Li4UO5 in I4/m was studied in M08-SO, where its calculated minimum direct band gap equals 8.127 eV.
Experimentally, SiO2 (P42/mnm) has an optical gap of 8.75 eV (single crystal, 290 K, optical absorption threshold). Within r²SCAN, α-cristobalite SiO2 is found to have a calculated minimum direct band gap of 6.352 eV.
Within HSE, SbGaCl6 in R-3 is found to have a calculated minimum direct band gap of 3.199 eV.
Within vdW-DF-cx, Ba2La2O5 (barium lanthanum oxide) in P21/c is found to have a calculated minimum direct band gap of 3.850 eV.
Within SCAN+rVV10, La3Al15Zr5O37 (lanthanum aluminum zirconium oxide) in Cc (on the lattice of La3Al15Ti5O37) (remark: doubtful: the cells may differ in a second way, such as a distortion that only some of them made, so their differences needn't come from the stated change) is found to have a calculated minimum direct band gap of 4.256 eV.
Within HSE, Na2HgBr4 in Cmmm is found to have a calculated minimum direct band gap of 2.994 eV.
When unstrained ZnS (2H, P63mc) is measured, the band gap is 3.91 eV (2 K, gap at Gamma). Within HSE, wurtzite ZnS in P63mc (+3% biaxial strain in the (11-20) plane, other dimensions held) is found to have a calculated minimum direct band gap of 2.988 eV.
beta-Ge3N4 in P63/m was studied in GGA-PBEsol, where its calculated minimum direct band gap equals 2.133 eV.